crystal & symmetry & system & functional & remark & result & lab value \\
\hline
NaAlSe2 & C2/c & +1.6% biaxial strain in the (001) plane, other dimensions held & DFT-HSE06 & - & theoretical energy band gap 3.5 eV & - \\
Pt₂Cu₂AsPS₄ & Cm, #8 & at 8 gigapascals & DFT-PBEsol & - & lowest zone-center optical phonon frequency (negative if imaginary) 82.77 cm⁻¹ & - \\
FrLi₃S₂ & P-3m1, #164 & under biaxial strain of -2% in the (10-10) plane & DD-PBE0 & - & theoretical energy band gap 4.9 eV & - \\
BaSrSi₈O₁₈ & P312, #149 & - & SevenNet-0 (machine-learned potential) & - & G_Hill 65.72 GPa; Hill-averaged Young's modulus 168.1 GPa; maximum zone-centre vibrational frequency of the computational cell 1130 cm⁻¹; ΔE_mix vs. P-6c2 BaSi₄O₉ and P-6c2 SrSi₄O₉ 1.510 meV per atom; ν_VRH 0.279; polycrystalline longitudinal sound velocity 7.819 km s⁻¹ & - \\
In₃Al₃P₅As & Cm, #8 & same cell size and shape as In₃Al₃P₅Sb & PET-OMat-S (machine-learned potential) & without LO-TO splitting & top zone-centre optical mode 400 cm⁻¹ & - \\
Ti₅Zn & P4/mmm, #123 & - & DFT-r2SCAN & - & formation energy per atom -0.1 eV atom⁻¹ & - \\
Mg₅SSeTe₃ & R3m, #160 & - & DFT-r2SCAN & - & formation energy per atom -1.2 eV atom⁻¹ & - \\
In₄NPAs₂ & R3m, #160 & uniaxially strained by +2% along [1-100] & DFT-r2SCAN & - & atomic volume 25 Å^3/atom & - \\
Hg₂Te₂SeS₃ & Cm, #8 & - & r²SCAN+D4 & - & effective mass of electrons 0.29 mₑ & - \\
hexagonal gallium monophosphide & - & at 0.5 gigapascals & evGW0@PBEsol & - & theoretical minimum vertical band gap 2.285 eV & GaP (wurtzite, P63mc): band gap 2.13 eV (nanostructure, 4 K) \\
Rh₃Cu & P4/mmm, #123 & - & DFT-r2SCAN & - & atomic volume 13 Å^3/atom & - \\
La2GaTe & P4/mmm & - & r²SCAN+rVV10 & - & formation energy per atom -1.2 eV atom⁻¹ & - \\
TiPdAl5 & P4/mmm & - & SevenNet-0 (machine-learned potential) & - & G_Hill 24.66 GPa; Hill-averaged Young's modulus 68.69 GPa; single-crystal elastic constant C11 148.7 GPa; single-crystal elastic constant C12 74.20 GPa; single-crystal elastic constant C13 95.22 GPa; single-crystal elastic constant C33 132.3 GPa & - \\
Zr₃S₅Te & P3m1, #156 & - & optPBE-vdW & - & atomic volume 25 Å^3/atom & - \\
AuAlS₂ & I4/mcm, #140 & - & DFT-PBEsol & without LO-TO splitting & top zone-centre optical mode 484 cm⁻¹ & - \\
SrPtSiGe₂ & Fmm2, #42 & - & DFT-HSE06 & - & theoretical energy band gap 0.0 eV & - \\
MgGeZn₂S₂O₂ & Pmm2, #25 & - & DFT-r2SCAN & - & formation energy per atom -1.2 eV atom⁻¹ & - \\
ZnSnPAs & R3m, #160 & - & DFT-r2SCAN & without LO-TO splitting & top zone-centre optical mode 331 cm⁻¹ & - \\
In₃NAs₂ & P3m1, #156 & - & DFT-r2SCAN & - & atomic volume 24 Å^3/atom & - \\
Ta₄Nb₃ & P6/mmm, #191 & under biaxial strain of -1.2% in the (0001) plane & SCAN & - & N(E) within ~0.2 eV of EF 0.855 states/eV per atom & - \\
K₃InI₄ & I4/mmm, #139 & uniaxially strained by +1% along [100] & DFT-HSE06 & - & theoretical energy band gap 2.9 eV & - \\
NaRuF₆ & R-3, #148 & under biaxial strain of +0.5% in the (0001) plane & DFT-PBEsol & doubtful: it relaxed to a cell whose proportions differ from the given one's by over 8% & highest spin moment of any atom 1.722 Bohr magnetons; E_strained − E_unstrained 0.013 meV per atom; mean in-plane normal stress in the tension-positive convention 0.044 GPa & - \\
LaB₂C₂ & I4/mcm, #140 & same cell size and shape as YB₂C₂ & LAK & - & N(E) within ~0.2 eV of EF 0.151 states/eV per atom & - \\
Sr₃OS₂ & P-3m1, #164 & - & SevenNet-l3i5 (machine-learned potential) & - & atomic volume 24 Å^3/atom & - \\